DFT results

[HSE06+BSE] cubic ZrSr6O8 (Fm-3m), +3% uniaxial strain along [111]: n(589 nm) with excitonic effects = 1.973
[G0W0+BSE] trigonal AlGa2N3 (P3m1): n(589 nm) with excitonic effects = 2.239
[G0W0+BSE] Al2O3 (R-3): n(589 nm) with excitonic effects = 1.742 [experimental value: Al2O3 (sapphire, R-3c): refractive index = 1.762 (mean index)]
[HSE06+BSE] Li2ClBr (R-3m): n(589 nm) with excitonic effects = 1.967
[HSE06+BSE] orthorhombic Zr3HfO8 (C222), on the lattice of HfTi3O8: n(589 nm) with excitonic effects = 2.069
[HSE06+BSE] Ba4H4At3Br (I4mm): n(589 nm) with excitonic effects = 2.312
[G0W0+BSE] orthorhombic HfSr2O4 (Pbam): n(589 nm) with excitonic effects = 2.054
[HSE06+BSE] tetragonal Sr2SSe (P4/mmm): n(589 nm) with excitonic effects = 2.455
[HSE06+BSE] ZnSiN2 (I-42d), -1.2% biaxial strain in the (001) plane: n(589 nm) with excitonic effects = 2.309 [experimental value: ZnSiN2 (Pna21): refractive index = 2.18 (film, at 676.4 nm, in the basal plane, TM guided mode, assumed to be n_y)]
[G0W0+BSE] Rb2NaLiS2 (P-4m2): n(589 nm) with excitonic effects = 1.982
[HSE06+BSE] Ga2Si2O7 (C2/m): n(589 nm) with excitonic effects = 1.876
[HSE06+BSE] Si2N2O (Cmc21), +2.25% shear strain between [001] and [100]: n(589 nm) with excitonic effects = 1.921 [experimental value: unstrained Si2N2O (sinoite, Cmc21): refractive index = 1.855 (at 589 nm, greatest principal value)]
[G0W0+BSE] Mg2AlTaO6 (Fm-3m): n(589 nm) with excitonic effects = 2.128
[HSE06+BSE] corundum-type Ga2O3, +3% biaxial strain in the (10-10) plane: n(589 nm) with excitonic effects = 2.080 [experimental value: Ga2O3 (R-3c): refractive index = 2.01 (film, 269 nm, at 633 nm, spectroscopic ellipsometry)]
[HSE06+BSE] YAlN2 (C2/m): n(589 nm) with excitonic effects = 2.516
[HSE06+BSE] orthorhombic CN (Pnnm), +2.4% biaxial strain in the (010) plane, other dimensions held: n(589 nm) with excitonic effects = 2.293 [experimental value: CN (Pbca): refractive index = 1.462 (film, at 670 nm, 100 K, two-laser interferometry)]